DFT results

Within PBE0, KVO3 in Pbcm is found to have a unit-cell edge length a of 5.295 angstrom, a cell length b of 10.817 angstrom and a c-axis length of 5.677 angstrom. Experiment gives KVO3 (Pbcm) a = 5.176, b = 10.794, c = 5.68 Å (diffraction, on the paper's own axes). Within AM05, monazite-type lead chromate is found to have a unit-cell edge length a of 6.810 angstrom, a cell length b of 7.521 angstrom, a c-axis length of 8.738 angstrom and a unit-cell angle β of 126.53 °. Experiment gives it b = 7.438 Å (single crystal, single-crystal X-ray diffraction, on the paper's own axes).